First-principles data

formula, symmetry, case, theory, remark, mean atomic volume [Å^3/atom], experimental value
Al2NiNb, I4/mmm, -, MACE-MPA-0 (machine-learned potential), doubtful: it relaxed to a cell whose proportions differ from the given one's by over 8%, 14.1, -
Pb3Si3N8, Pm, -, DFT (PBE), -, 14.3, -
SnTiBa2O6, P4mm, +3% [110] uniaxial strain, DFT (PBEsol), -, 13.7, -
pyrite-type CdSe2, -, +2% (001) biaxial strain, PET-OMat-S (machine-learned potential), -, 26.2, -
InTi, P4/mmm, -0.75% [100] uniaxial strain, SevenNet-0 (machine-learned potential), -, 19.2, -
W3Ti, P2/m, -, DFT (PBE), -, 16.1, -
Al2GaP2As, Imm2, -, DFT (PBE), -, 21.9, -
hexagonal diamond elemental silicon, P63/mmc, -, EDIP (force field), -, 20.0, Si (Fd-3m): volume 20.02 Å³/atom (diffraction)
L12 Nb3Si, -, -, MS2, -, 16.5, volume 18.79 Å³/atom (diffraction)
Pb3SiSe, P3m1, -, DFT (r2SCAN), -, 30.8, -
Ta, Im-3m, -, DFT (PBEsol), -, 17.7, volume 18.01 Å³/atom (diffraction)
Ruddlesden–Popper TiLaKO4, -, +2% (001) biaxial strain, CHGNet 0.3.0 (machine-learned potential), -, 14.8, "unstrained TiLaKO4 (P4/nmm): volume 14.20 Å³/atom (298 K, diffraction)"
WNbS4, P-6m2, +1% [11-20] uniaxial strain, PBE+D3(BJ), -, 18.1, -
Mo2RuSi6, P-3m1, at 1.5 GPa, DFT (PBEsol), -, 15.0, -
NiCo2FeB2, Fmm2, -, TPSS, -, 8.6, -
niobia, I4/mmm, -, MACE-MPA-0 (machine-learned potential), -, 19.4, Nb2O5 (C2/c): volume 11.91 Å³/atom (diffraction)
Pt2Si3, P63/mmc, +1.6% (0001) biaxial strain, DFT (PBE), -, 16.6, -
AlScGaInO6, R3, -, DFT (PBE), -, 11.0, -
platinum monogermanide, F-43m, -, revTPSS, -, 21.5, PtGe (Pnma): volume 16.08 Å³/atom (diffraction)
ordered PbS0.5Te0.5, R3m, -, DFT (PBE), -, 41.2, -
SnSi3C2Ge2, Pm, -, GFN1-xTB (tight binding), doubtful: it relaxed to a cell whose proportions differ from the given one's by over 8%, 15.9, -
Sn2CoFe, P6/mmm, +2.4% (0001) biaxial strain, MACE-MPA-0 (machine-learned potential), -, 18.0, -
Ga3InSeS3, P3m1, -, PBE+D3(BJ), -, 23.4, -
Ba2ScTaO6, P4/mmm, -, rSCAN, -, 14.0, -